First-principles data

At the HSEsol level, tetragonal PbTiO3 (#99) (under an applied pressure of 12 GPa) shows a calculated band gap of 2.59 eV. According to DFT (r2SCAN), ferroelectric NaNO2 (+0.5% (010) biaxial strain) has a volume per atom of 12.9 Å^3/atom. In experiments on unstrained NaNO2 (Imm2), the volume is 13.00 Å³/atom (30 K, diffraction). At the SevenNet-l3i5 (machine-learned potential) level, tetragonal Ag2CuAl (#119) shows an enthalpy of formation of -0.06 eV/atom. According to DFT-PBEsol, trigonal CdAs2O6 (#162) (under an applied pressure of 6 GPa) has a volumetric change of -4.026 %.